Calculated properties

formula	symmetry	system	functional	remark	result	measured
O3Pd4S	I-42m	-	DFT-r2SCAN	-	formation energy from the elements -0.55 eV atom⁻¹	-
magnesium metagermanate (MgGeO3)	Pmma	-	rev-vdW-DF2	-	mass density 4.198 g/cc; average distance from each atom to its closest neighbor 1.812 Å; cell length a 8.062 Å; unit cell dimension b 3.012 Å; unit-cell edge length c 4.722 Å; smallest separation between any magnesium atom and another atom 1.989 Å	MgGeO3 (ilmenite, R-3): density = 4.97 g/cm³
CdF6Si	Fm-3m	at 16 GPa	AK13	-	relative permittivity εr (electronic contribution, averaged over directions) 1.824; directionally averaged long-wavelength refractive index 1.350; Δn (ne − no) 0.000	-
sodium carbodiimide (Na2CN2)	C2/m	-	DFT-PBEsol	-	formation energy from the elements -0.48 eV atom⁻¹	-
Hf2SSe3	C2/m	-	r2SCAN+D3(BJ)	-	formation energy from the elements -1.64 eV atom⁻¹	-
AuBiCsRb	Ama2	-	DFT-r2SCAN	-	formation energy from the elements -0.53 eV atom⁻¹	-
AuCl2Li	I-42d	with the lattice vectors of LiAgCl2	DFT-PBEsol	without LO-TO splitting	highest phonon wavenumber at q = 0 (without LO–TO splitting) 343 cm^-1	-
tetradymite-type Bi2Se2Te	-	-0.75% (0001) biaxial strain	DFT (LDA)	-	atomic volume 28.8 Å^3/atom	unstrained Bi2Se2Te (R-3m): volume = 29.43 Å³/atom (diffraction)